{"formula": "CsMgBr3", "sg": "P63/mmc", "xc": "LDA", "cell volume per atom [Å3/atom]": 30}
{"formula": "TaLi₂SbO₆", "sg": "R3̄, No. 148", "xc": "AM05", "cell volume per atom [Å3/atom]": 11}
{"formula": "tripotassium vanadate", "sg": "I4̄2m, No. 121", "case": "under 4 GPa", "xc": "PET-OMat-S (machine-learned potential)", "cell volume per atom [Å3/atom]": 19, "measured": "K3VO4 (I-42m) at ambient pressure: volume = 17.82 Å³/atom (diffraction)"}
{"formula": "GaInSeTe", "sg": "R3m, No. 160", "case": "-3% (0001) biaxial strain", "xc": "PET-OMAD-S+D3(BJ) (machine-learned potential)", "cell volume per atom [Å3/atom]": 26}
{"formula": "EuGeN₂", "sg": "P3m1, No. 156", "xc": "PBEsol", "cell volume per atom [Å3/atom]": 15}
{"formula": "Al₃CuNi", "sg": "P3m1, No. 156", "xc": "PBEsol", "cell volume per atom [Å3/atom]": 14}
{"formula": "germanium carbide", "sg": "Cm, No. 8", "case": "ε_[010] = +1.2%, uniaxial", "xc": "PBE", "cell volume per atom [Å3/atom]": 13}
{"formula": "ZnBe₂Br₆", "sg": "C222, No. 21", "xc": "r2SCAN", "cell volume per atom [Å3/atom]": 34}